DFT results

Within r2SCAN meta-GGA, Nb4Ta3Ti in P4/mmm is found to have a net spin moment of 0.2 μB/atom.
Ti4CrIr3 in P4/mmm was studied in r2SCAN meta-GGA, where its net spin moment equals 0.0 μB/atom.
K4ZnPu3O12 in Im-3m was studied in r2SCAN+U, where its net spin moment equals 0.0 μB/atom.
CrInTe3 in P21/m was studied in r2SCAN+rVV10, where its net spin moment equals 0.0 μB/atom.
Within r2SCAN meta-GGA, PuAgAc2O8 in P-1 is found to have a net spin moment of 0.1 μB/atom.
Ni5Ir2Ga in Fmmm was studied in r2SCAN meta-GGA, where its net spin moment equals 0.5 μB/atom.
Y6MgIn3 in P21/m was studied in r2SCAN meta-GGA, where its net spin moment equals 0.0 μB/atom.
Within r2SCAN+rVV10, Li2LaPaTe4 in P2/m is found to have a net spin moment of 0.0 μB/atom.
Within r2SCAN meta-GGA, Pt2FeZr in I4/mmm is found to have a net spin moment of 0.7 μB/atom.
Within r2SCAN meta-GGA, Hf2CuAl3 in P63/mmc is found to have a net spin moment of 0.2 μB/atom.
Within r2SCAN meta-GGA, Co3Mn in Pmmn is found to have a net spin moment of 2.2 μB/atom. When Co0.75Mn0.25 (alloy, Fm-3m) is measured, the saturation moment per atom is 0.5 μB (magnetisation).
LaNp4O12 in C2/m was studied in r2SCAN meta-GGA, where its net spin moment equals 0.4 μB/atom.